DFT results

Crystal	Space group	Case	experiment	Functional	Remark	Highest zone-center phonon [cm⁻¹]
1T-TiSe₂	P-3m1, No. 164	-	-	LDA	without LO-TO splitting	317
oldhamite (CaS)	-	-	highest zone-centre phonon 232 cm⁻¹ (infrared spectroscopy)	r2SCAN	without LO-TO splitting	229
Hf1 O6 Pb2 Ti1	I4mm, No. 107	-	-	PBEsol	without LO-TO splitting	807
ZrCoBi	F-43m	+0.75% uniaxial strain along [110]	-	PBEsol	without LO-TO splitting	223
ordered Ga₀.₅Al₀.₅P	P3m1, No. 156	-	-	PBE	without LO-TO splitting	425
α-LiBO₂	-	-	-	PBEsol	without LO-TO splitting	1461
Ca1 Pb3	Pm-3m, No. 221	-	-	r2SCAN	without LO-TO splitting	151
Al1 C2 Lu1 Zn1	P-4m2, No. 115	-	-	PET-OMAD-S (machine-learned potential)	without LO-TO splitting	639
Ge2SSe3	C2	+1.6% uniaxial strain along [001]	-	PBE	without LO-TO splitting	345
GaAlN2	P3m1	-	-	r2SCAN	without LO-TO splitting	720
Ta4CBr	P4mm	-	-	MACE-MPA-0 (machine-learned potential)	without LO-TO splitting	550
Al1 Ga2 N3	P3m1, No. 156	+2.4% uniaxial strain along [0001], other dimensions held	-	PBEsol	without LO-TO splitting	712